Compound	Symmetry	experimental value	Theory	Average volume per atom [Å³ per atom]
Ti3Rh2NiGaAl2	Amm2	-	PBEsol	14
MgPt$_{2}$Ti$_{2}$	Immm, No. 71	-	PET-OMat-S (machine-learned potential)	17
HfSe$_{4}$Ti	P2/m, No. 10	-	HSE06+D3(BJ)	22
CuGa$_{3}$Sb$_{2}$Se$_{2}$	P$\bar{4}$m2, No. 115	-	PBEsol	25
Al$_{3}$GaGe$_{2}$La$_{6}$	C2, No. 5	-	r2SCAN	28
CaO$_{2}$PbS	P4mm, No. 99	-	LAK	19
wurtzite BAs	P63mc	BAs (F-43m): volume 13.63 Å³/atom (diffraction)	PBEsol+D3	13
Ga$_{2}$HfMg	P4/mmm, No. 123	-	LAK	18